PET-OMat-S (machine-learned potential) gives the titanium tungsten platinum silicide Ti2WPtSi4 (No. 6) a G_H of 57.84 GPa and a Young's modulus E in the Hill approximation of 154.4 GPa.
r²SCAN+SOC predicts that the titanium niobium oxide Ti3NbO8 (No. 10) (remark: doubtful) has a density of states within about 0.4 eV of the Fermi energy of 0.334 states/eV per atom.
r2SCAN gives intermetallic ZrCuHg2 (No. 216) (biaxially strained by +1% in the (001) plane) a density of states within about 0.2 eV of the Fermi energy of 0.394 states/eV per atom, an average v_F of 5.958 10⁵ m/s, a strain energy E_s of 0.225 meV atom⁻¹ and an average of the two in-plane principal stresses (tension taken as positive) of 0.358 GPa.
MACE-MPA-0 (machine-learned potential) predicts that ordered CdS0.5Te0.5 (No. 156) has a lowest zone-centre optic mode frequency (negative when imaginary) of 35.82 cm^-1.
PW91 gives ZrSiC2 (P3m1) a cell volume per atom of 13 Å³/atom.
PBE+D4 gives In2GaSbAs2 (No. 119) a lowest zone-centre optic mode frequency (negative when imaginary) of 34.26 cm^-1.
LDA gives WMo3N4 (P63mc) (+2% biaxial strain in the (0001) plane, other dimensions held) a density of states within about 0.4 eV of the Fermi energy of 0.396 states/eV per atom.
BLYP gives Mn2SeTe (P-6m2) (+0.5% biaxial strain in the (11-20) plane) a computed band gap of 0.0 eV. In experiments on Mn2SeTe (alloy, P63mc), the band gap is 2.7 eV (film, UV-visible optical transmission).
HSE06+D3(BJ) predicts that ordered Sn0.25Ge0.25Si0.5O2 (No. 47) has a computed band gap of 4.3 eV.
PET-OMAD-S (machine-learned potential) predicts that the hafnium zirconium niobium oxide Hf2ZrNbO8 (No. 38) has a cell volume per atom of 11 Å³/atom.
LDA gives SiTi (No. 119) a density of states within about 0.2 eV of the Fermi energy of 0.379 states/eV per atom and an average v_F of 4.288 10⁵ m/s.
PBE predicts that a free-standing 2D crystal of CrSSe has a magnetic moment per atom of 0.7 μB per atom.
PBE predicts that the yttrium manganese sulfide YMnS3 (No. 194) has a density of 3.595 g/cm3, a mean nearest-neighbour distance of 2.442 Å, a length of lattice vector a of 4.177 Å, a c lattice constant of 14.67 Å and an average distance from the S site to its first coordination shell of 2.387 Å.
PBEsol predicts that A-type La2O3 (uniaxial [1-100] strain of +0.75%) has a cell volume per atom of 16 Å³/atom. When unstrained La2O3 (Ia-3) is measured, the volume is 18.62 Å³/atom (diffraction).
SevenNet-l3i5 (machine-learned potential) gives HgS (P63mc) (-2% uniaxial strain along [11-20]) a strain energy E_s of 1.324 meV atom⁻¹ and a uniaxial stress σ (positive in tension) of -0.782 GPa.
r2SCAN predicts that ZrSiO4 (F-43m) (-1% biaxial strain in the (110) plane) has a computed band gap of 5.4 eV. When unstrained ZrSiO4 (body-centred tetragonal, I41/amd) is measured, the band gap is 6.5 eV (approximate).